Calculations on Au2Na [Fd-3m] with MACE-MPA-0 (machine-learned potential) yield a mean atomic volume of 21.1 A^3/atom. When it is measured, the volume is 20.16 Å³/atom (diffraction).